MACE-MPA-0 (machine-learned potential) predicts that monoclinic ScInGa3AlN6 (space group Cm) has a bulk modulus of 140 GPa.
When NaH (Fm-3m) is measured, the bulk modulus is 19.4 GPa (powder, high-pressure X-ray diffraction). PW91 predicts that cubic NaH (space group Fm-3m) has a bulk modulus of 23 GPa.